C14H12O8S4 (P-1); r²SCAN+D4; calculated bandgap energy: 0.9 eV
Zn3Cd3Se5Te (P3m1), under biaxial strain of +0.8% in the (0001) plane; HSE06 hybrid DFT; calculated bandgap energy: 1.4 eV
InFe2 (P-3m1); rMGGAC; calculated bandgap energy: 0.0 eV
C5H4N2Se2 (P21/m), under biaxial strain of -1% in the (010) plane; r²SCAN+rVV10; calculated bandgap energy: 0.0 eV
C6H6IP (P21/m); RS-DDH; calculated bandgap energy: 4.9 eV
Ga2In3As5 (C2); r2SCAN meta-GGA; calculated bandgap energy: 0.3 eV
C4H12Sb10S8 (P-1), pressurized to 2 GPa; HSE06+D3; calculated bandgap energy: 1.2 eV
PtPdSe2O6 (P-1), -1% axial strain in the [001] direction; PBEsol+DMFT; calculated bandgap energy: 0.8 eV
CuMn5Ge2 (Amm2), -1% axial strain in the [010] direction; HSE06 hybrid DFT; calculated bandgap energy: 0.0 eV
Tl2RhF6 (Fm-3m), -2% uniaxial strain along [110]; PBEsol+DMFT (remark: doubtful: the cells may differ in a second way, such as a distortion that only some of them made, so their differences needn't come from the stated change); calculated bandgap energy: 0.0 eV
MgCdHg4Se2Te4 (C2); DFT-LDA; calculated bandgap energy: 1.3 eV
Al4Pd5Mg (P4/mmm), under biaxial strain of -1% in the (100) plane; r2SCAN meta-GGA; calculated bandgap energy: 0.0 eV
C4H4Cl2 (P-1); evGW@r²SCAN; calculated bandgap energy: 6.1 eV
Ti2TaNbO8 (C222); r2SCAN meta-GGA; calculated bandgap energy: 0.0 eV
Ta3Sb4 (I4/mmm), lattice fixed to that of Zr3Sb4; DFT (PBEsol); calculated bandgap energy: 0.0 eV
Ba2SiO2S2 (P21/m); vdW-DF-C09; calculated bandgap energy: 3.1 eV
NiPt4RuGe4 (Amm2); HSE06 hybrid DFT; calculated bandgap energy: 0.0 eV
TiSnTaS6 (R3), +1.6% biaxial strain in the (0001) plane; optB88-vdW; calculated bandgap energy: 0.0 eV
Ga2Co3Mn (P-3m1), -1.2% axial strain in the [1-100] direction; PBEsol+DMFT; calculated bandgap energy: 0.0 eV
PbPtF6 (R-3m); HSE06 hybrid DFT; calculated bandgap energy: 3.7 eV
L12 Ir3Zr (Pm-3m), pressurized to 2 GPa; DFT (PBEsol); calculated bandgap energy: 0.0 eV
YbNaSe2 (P63/mmc); HSE06 hybrid DFT (remark: 4f levels left out); calculated bandgap energy: 2.7 eV; vs experiment: YbNaSe2 (R-3m): band gap 1.9 eV (optical absorption)
Ge3S2Te4 (P3m1), pressurized to 4 GPa; r²SCAN+rVV10; calculated bandgap energy: 0.0 eV
BaSbS2F (P21/c); GW (G₀W₀@r²SCAN); calculated bandgap energy: 3.1 eV
In3Se4 (R-3m), -3.6% axial strain in the [1-100] direction; HSE12s; calculated bandgap energy: 0.0 eV; vs experiment: In3Se4 (phase not stated): optical gap 0.55 eV (approximate, self-doped n-type)
AuV3N (P4/mmm), lattice fixed to that of Mn3AuN; HSE06 hybrid DFT; calculated bandgap energy: 0.0 eV
tetragonal HfSrO3 (I4/mcm), +0.75% axial strain in the [110] direction; DFT-LDA; calculated bandgap energy: 3.9 eV; vs experiment: unstrained HfSrO3 (cubic perovskite, Pm-3m): band gap 6.1 eV
Zn4HgMg3Te8 (P3m1); M05-2X; calculated bandgap energy: 4.0 eV
Mg2HgBeTe4 (P3m1); r2SCAN meta-GGA; calculated bandgap energy: 1.2 eV
Co5Al (P-62m), -2% biaxial strain in the (0001) plane; MS-PBEl; calculated bandgap energy: 0.0 eV
Sn3InAu3 (R-3); rev-vdW-DF2; calculated bandgap energy: 0.0 eV
GaLa2Te (Cmcm); N12; calculated bandgap energy: 0.0 eV